formula & space group & experiment & functional & remark & result \\
\hline
Zr2MnIr3Si4 & P-4m2 & - & DFT (r2SCAN) & - & 4d-projected electron count per Zr site in the occupied bands 3.0; Zr 4d-band center vs. E$_{F}$ (occupied states) -2.44 eV; 3d-projected electron count per Mn site in the occupied bands 5.7; Mn 3d-band center vs. E$_{F}$ (occupied states) -2.83 eV; 5d-projected electron count per Ir site in the occupied bands 8.1; Ir 5d-band center vs. E$_{F}$ (occupied states) -3.65 eV \\
LiH$_{4}$IO$_{6}$·H$_{2}$O & #2 & - & r2SCAN+rVV10 shifted to the HSE06 gap & - & n$_{∞}$ 1.67; high-frequency relative permittivity 2.78; real part of the complex refractive index at 589 nm 1.69; static electronic birefringence 0.098; birefringence at a wavelength of 589 nm 0.099; Abbe no. 50 \\
Au(O$_{2}$)Cl & #15 & - & r2SCAN+rVV10 & - & effective mass of electrons in the layer plane 1.5 m_e; density of states effective mass for electrons 2.8 m_e; electron effective density of states (Nc) at 300 K 1.2e+20 per cm³; energy difference between the first and second conduction bands 0.85 eV; effective mass of holes 0.56 m_e; m$_{h}$* (∥ layers) 0.44 m_e \\
TaNbIr$_{6}$ & #123 & - & DFT (r2SCAN) & - & interband imaginary permittivity ε″ at 3 eV 41; interband imaginary permittivity ε″ at 5 eV 14 \\
C4H10Cl4HfSe2 & P21 & - & r2SCAN+rVV10 shifted to the HSE06 gap & - & n$_{∞}$ 1.81; high-frequency relative permittivity 3.27; real part of the complex refractive index at 589 nm 1.85; static electronic birefringence 0.049; birefringence at a wavelength of 589 nm 0.055; Abbe no. 29 \\
FeNi$_{5}$Pd$_{2}$ & #139 & - & DFT (r2SCAN) & - & lightness (L*) 87; color coordinate a* 0.00; CIELAB b* (+ yellow, − blue) 5; C* value in CIELAB color space 5 \\
Zr2Pd3Zn & P4mm & - & DFT (r2SCAN) & metallic, and in good metals electrons carry most of the heat & bulk modulus divided by modulus of rigidity 3.17; longitudinal elastic wave velocity (v$_{l}$) 4.82 km s⁻¹; sound velocity v$_{T}$ (shear mode) 2.27 km s⁻¹; average elastic wave velocity v$_{m}$ 2.56 km s⁻¹; T$_{D}$ 295 K; minimum lattice contribution to the thermal conductivity 0.78 W/(m·K) \\
Gd$_{2}$TiO$_{5}$ & #14 & - & DFT (r2SCAN) & - & mean atoms-in-molecules (AIM) basin volume for Gd 14.6 Å3; mean atoms-in-molecules (AIM) basin volume for Ti 8.6 Å3; mean atoms-in-molecules (AIM) basin volume for O 15.5 Å3 \\
CeBr$_{2}$Cl & #11 & - & r2SCAN+U & - & minimum Ce–Cl interatomic distance 2.92 Å; minimum Ce–Br interatomic distance 3.07 Å \\
gamma-bismuth triborate & - & BiB3O6 (C2): bulk modulus 38 GPa (high-pressure powder XRD) & DFT (r2SCAN) & - & dE_g/dP 33.4 meV/GPa; computed dE_g/d ln V -4.79 eV; bulk modulus B 143 GPa \\
A15 Ta$_{3}$Sb & - & - & DFT (r2SCAN) & - & interband imaginary permittivity ε″ at 0.5 eV 76; interband imaginary permittivity ε″ at 0.75 eV 54; interband imaginary permittivity ε″ at 1 eV 37; interband imaginary permittivity ε″ at 1.25 eV 30; interband imaginary permittivity ε″ at 1.5 eV 27; interband imaginary permittivity ε″ at 2 eV 24 \\
Zr$_{3}$N & #167 & - & DFT (r2SCAN) & - & density of states at the Fermi energy 0.78 per eV per atom \\